Simulation summary

SnGeSi2O8 (P2/m, monoclinic), +1.5% biaxial strain in the (001) plane, other dimensions held; DFT-PBEsol; computed electronic band gap: 2.0 eV
Li4AgI5 (R-3m); PBE+D3(BJ); computed minimum vertical band gap: 2.862 eV
zinc-blende AlP (F-43m); DFT-PBE; mean atomic volume: 21 Å3/atom
Rb2MnV2O8 (P4bm, tetragonal); PBE+U; heat of formation: -2.2 eV per atom
cubic perovskite BZO, +1.5% biaxial strain in the (001) plane; DFT-PBE; mean atomic volume: 16 Å3/atom [observed: unstrained BaZrO3 (Pm-3m): volume = 14.73 Å³/atom (diffraction)]
beta-silicon carbide; PBE+D3; relative total energy (P63mc phase taken as zero): 0.36 meV atom⁻¹
wurtzite gallium(III) phosphide (P6_3mc, hexagonal); GW (G0W0@PBEsol); computed electronic band gap: 2.0 eV [observed: GaP (P63mc): band gap = 2.19 eV (nanostructure, film, 10 K, photoluminescence excitation)]
Mg2SnSiO6 (R3, rhombohedral); DFT-PBE; heat of formation: -2.3 eV per atom
Pb2TiSnO6 (P4/mmm); DFT-PBE; mean atomic volume: 13 Å3/atom
Na2BaMgPNO8 (P3, trigonal), +2.4% uniaxial strain along [11-20]; rev-vdW-DF2; effective mass of electrons: 0.57 m₀
Nb2CrSe4 (C2/m), +1% uniaxial strain along [100]; DFT-PBEsol (remark: doubtful); longest Nb–neighbour distance in the first coordination sphere: 2.894 Å; average transverse strain: -0.258 %
NbMo3S8 (Pmm2, orthorhombic); GFN1-xTB (tight binding) (remark: doubtful: it relaxed to a cell whose proportions differ from the given one's by over 8%); mean atomic volume: 17 Å3/atom
zinc-blende indium(III) arsenide (F-43m, cubic), -2% uniaxial strain along [001]; PBE+D3; strain energy E_s: 1.735 meV atom⁻¹; tension-positive uniaxial stress: -0.781 GPa
tetrataenite (NiFe); DFT (LDA); mean atomic volume: 10 Å3/atom [observed: volume = 11.49 Å³/atom (diffraction)]
4H-elemental silver (P6_3/mmc, hexagonal), +6.75% shear strain between [1-100] and [0001]; PW91; density of states N(E) averaged over approximately E_F ± 0.2 eV: 0.274 states/eV per atom
FeZnTe2 (P-4m2, tetragonal), +3.6% uniaxial strain along [110]; DFT-PBE (remark: doubtful); density of states N(E) averaged over approximately E_F ± 0.4 eV: 0.732 states/eV per atom
LaYAl2O6 (P4/mmm, tetragonal); DFT (r2SCAN); lowest zone-center optical phonon frequency (negative if imaginary): -68.03 cm^-1
AlBP2 (P3m1), +1% biaxial strain in the (0001) plane; DFT-PBEsol; effective mass of electrons: 0.40 m₀
Au2Ga2SeTe3 (Fmm2); PET-MAD-S 1.6 (machine-learned potential) (remark: doubtful: it relaxed to a cell whose proportions differ from the given one's by over 8%); lowest zone-center optical phonon frequency (negative if imaginary): -58.14 cm^-1
Pb2ZrSnO6 (P4mm, tetragonal); DFT-PBEsol; a-axis lattice constant: 4.121 Å; lattice parameter c: 8.294 Å; mass density: 8.493 g/cm³; mean nearest-neighbour distance: 2.141 Å; minimum first-shell distance around Pb: 2.542 Å; longest Pb–neighbour distance in the first coordination sphere: 2.580 Å
ordered Ga0.75Al0.25N (Pm, monoclinic), at 4 GPa; PET-OMAD-S (machine-learned potential); mean atomic volume: 11 Å3/atom
VCr7Co4As12 (Pm, monoclinic); DFT-PBE; largest atomic spin magnetic moment: 2.430 μ_B
RuCo3Si8 (C2/m); DFT-PBE; heat of formation: -0.3 eV per atom
CdMnSe2 (P-3m1, trigonal); DFT (r2SCAN) (remark: not the ground state); mean atomic volume: 22 Å3/atom